ordered Hf$_{0.5}$Zr$_{0.375}$Ti$_{0.125}$ [#31], $\mathrm{Sc_{Zr}}$ (site 1 of 2), 1 in 12 by DFT (r2SCAN) => lattice constant a 10.07 Å, lattice constant b 6.373 Å, lattice constant c 5.529 Å, mean distance from the doped site to its 12 nearest neighbours 3.159 Å, change in volume per atom 0.014 %
AuCu$_{5}$Zn$_{2}$ [#55] by DFT (r2SCAN) => lattice constant a 5.293 Å, lattice constant b 10.52 Å, lattice constant c 3.659 Å
L10 titanium aluminide, $\mathrm{Cd_{Al}}$, 1 in 16 by DFT (r2SCAN) => lattice constant a 2.818 Å, lattice constant c 4.078 Å, mean distance from the doped site to its 12 nearest neighbours 2.889 Å, change in volume per atom 0.865 %
Ag$_{2}$CuPSe$_{4}$ [#82], $\mathrm{As_{P}}$, 1 in 5 by DFT (r2SCAN) => lattice constant a 5.943 Å, lattice constant c 10.66 Å, mean distance from the doped site to its 4 nearest neighbours 2.386 Å, change in volume per atom 0.878 %
1T-VSe2 [P-3m1] by rVV10 => lattice constant a 3.416 Å, lattice constant c 6.178 Å; vs lab value: a = 3.359, c = 6.108 Å (octahedral coordination)
Ni$_{2}$AgTe$_{3}$ [#164], $\mathrm{S_{Te}}$, 1 in 18 by DFT (r2SCAN) => lattice constant a 7.580 Å, lattice constant c 5.293 Å, mean distance from the doped site to its 3 nearest neighbours 2.215 Å, change in volume per atom -1.192 %
FeAlGe [I4mm], Sb substituting for Ge, 1 in 9 by DFT (r2SCAN) => lattice constant a 3.196 Å, lattice constant c 7.853 Å, mean distance from the doped site to its 10 nearest neighbours 2.666 Å, change in volume per atom 2.984 %
Zr$_{3}$C$_{2}$S [#194] by DFT (r2SCAN) => lattice constant a 3.411 Å, lattice constant c 17.55 Å
iron trigallide (FeGa$_{3}$) [#136], $\mathrm{In_{Ga}}$ (3-fold site), 1 in 24 by DFT (r2SCAN) => lattice constant a 6.201 Å, lattice constant c 6.556 Å, mean distance from the doped site to its 3 nearest neighbours 2.548 Å, change in volume per atom 1.438 %
VPt3S8 [P-3m1], Nb substituting for Pt (site 1 of 2), 1 in 9 by r2SCAN+rVV10 => lattice constant a 3.484 Å, lattice constant c 21.68 Å, mean distance from the doped site to its 6 nearest neighbours 2.486 Å, change in volume per atom 2.225 %
Co$_{5}$Pt$_{3}$Ni$_{6}$ [#156], $\mathrm{Cu_{Ni}}$ (site 6 of 6), 16.7% Cu by DFT (PBEsol) => lattice constant a 2.579 Å, lattice constant c 28.61 Å, mean distance from the doped site to its 12 nearest neighbours 2.629 Å, change in volume per atom 0.494 %
Co$_{2}$PtNi$_{9}$ [#123], $\mathrm{Cu_{Ni}}$ (site 1 of 4), 11.1% Cu by DFT (PBEsol) => lattice constant a 3.525 Å, lattice constant c 10.53 Å, mean distance from the doped site to its 12 nearest neighbours 2.482 Å, change in volume per atom 0.718 %
Sr$_{2}$MoO$_{5}$ [#12] by DFT (r2SCAN) => lattice constant a 12.55 Å, lattice constant b 6.327 Å, lattice constant c 7.113 Å
Y$_{2}$Ru$_{2}$BSi$_{2}$ [#12], $\mathrm{Ga_{B}}$, 1 in 4 by DFT (r2SCAN) => lattice constant a 10.85 Å, lattice constant b 4.186 Å, lattice constant c 6.966 Å, mean distance from the doped site to its 2 nearest neighbours 2.244 Å, change in volume per atom 3.004 %
TiWO$_{3}$ [#12] by DFT (r2SCAN) => lattice constant a 11.41 Å, lattice constant b 2.804 Å, lattice constant c 7.048 Å, density 8.781 g/cm³, mean distance to the nearest neighbour 1.992 Å, β of the conventional cell 110.3 °
CePtSi [#109], $\mathrm{As_{Si}}$, 25% As by DFT (PBEsol) => lattice constant a 4.075 Å, lattice constant c 14.74 Å, mean distance from the doped site to its 3 nearest neighbours 2.491 Å, change in volume per atom 0.890 %
Rb$_{3}$SbF$_{6}$ [#146], $\mathrm{Sn_{Sb}}$, 1 in 4 by DFT (PBEsol) => lattice constant a 6.762 Å, lattice constant c 15.78 Å, mean distance from the doped site to its 6 nearest neighbours 2.152 Å, change in volume per atom -0.199 %
Li2PdI6, Mg substituting for Li in a sheet, 1 in 8 by DFT (r2SCAN) => lattice constant a 7.128 Å, height between the outermost atoms 3.234 Å, mean distance from the doped site to its 6 nearest neighbours 2.907 Å, change in area per atom 0.091 %
Li$_{2}$CrO$_{2}$F [#164], $\mathrm{Hg_{Li}}$, 1 in 8 by DFT (r2SCAN) (remark: not the ground state) => lattice constant a 2.969 Å, lattice constant c 7.530 Å, mean distance from the doped site to its 6 nearest neighbours 2.409 Å, change in volume per atom 11.71 %
perovskite LaNiO$_{3}$ [#167] by DFT (r2SCAN) => lattice constant a 5.425 Å, lattice constant c 13.08 Å, density 7.337 g/cm³, mean distance to the nearest neighbour 2.034 Å, shortest distance between two atoms 1.923 Å; vs lab value: a = 5.462 Å (rhombohedral perovskite, 300 K, hexagonal setting, high-resolution synchrotron powder XRD), density = 7.219 g/cm³ (rhombohedral)
MoFeRh$_{14}$ [#123], $\mathrm{Ni_{Rh}}$ (site 2 of 5), 1 in 28 by DFT (r2SCAN) => lattice constant a 5.375 Å, lattice constant c 7.573 Å, mean distance from the doped site to its 12 nearest neighbours 2.681 Å, change in volume per atom -0.618 %
K$_{2}$AuMnBr$_{6}$ [#2], $\mathrm{Cs_{K}}$, 1 in 6 by DFT (PBEsol) => lattice constant a 7.080 Å, lattice constant b 7.080 Å, lattice constant c 7.952 Å, mean distance from the doped site to its 9 nearest neighbours 3.671 Å, change in volume per atom 1.594 %
alpha-copper(II) orthovanadate by DFT (r2SCAN) => lattice constant a 5.077 Å, lattice constant b 5.432 Å, lattice constant c 6.493 Å, density 4.494 g/cm³, mean distance to the nearest neighbour 1.757 Å, shortest distance between two atoms 1.663 Å; vs lab value: a = 5.185, b = 5.345, c = 6.51 Å (triclinic, powder XRD, on the paper's own axes), density = 4.5 g/cm³ (mcbirneyite, calculated from X-ray cell)
rock-salt ZnO [Fm-3m] by DFT (r2SCAN) => lattice constant a 4.267 Å; vs lab value: a = 4.28 Å (rock-salt (NaCl), metastable, retained after pressure release, energy-dispersive X-ray diffraction)
BaSrNCl [#160] by DFT (r2SCAN) => lattice constant a 3.979 Å, lattice constant c 22.12 Å
Mg$_{6}$ZrS$_{8}$ [#139] by DFT (r2SCAN) => lattice constant a 7.369 Å, lattice constant c 10.42 Å
Cs$_{2}$TaBr$_{4}$I$_{2}$ [#139] by DFT (r2SCAN) => lattice constant a 7.932 Å, lattice constant c 11.06 Å, density 4.870 g/cm³, mean distance to the nearest neighbour 2.926 Å, mean distance from Cs to its 12 nearest neighbours 3.952 Å
Ca$_{5}$Pd$_{2}$Ge [#69] by DFT (r2SCAN) => lattice constant a 10.89 Å, lattice constant b 10.94 Å, lattice constant c 14.26 Å
AuGaS2 [Cc], Sn substituting for Ga, 1 in 8 by hybrid DFT (HSE06) => lattice constant a 8.666 Å, lattice constant b 8.805 Å, lattice constant c 6.480 Å, mean distance from the doped site to its 4 nearest neighbours 2.611 Å, change in volume per atom 3.216 %
TaWSe4 [P-6m2], Sb substituting for W, 1 in 4 by r2SCAN+rVV10 => lattice constant a 3.474 Å, lattice constant c 12.90 Å, mean distance from the doped site to its 6 nearest neighbours 2.702 Å, change in volume per atom 4.268 %
Ga$_{2}$Al$_{2}$BN$_{5}$ [#44] by DFT (r2SCAN) => lattice constant a 3.000 Å, lattice constant b 3.004 Å, lattice constant c 21.76 Å
BaSc$_{2}$HfO$_{6}$ [#26] by DFT (r2SCAN) => lattice constant a 8.218 Å, lattice constant b 5.416 Å, lattice constant c 5.669 Å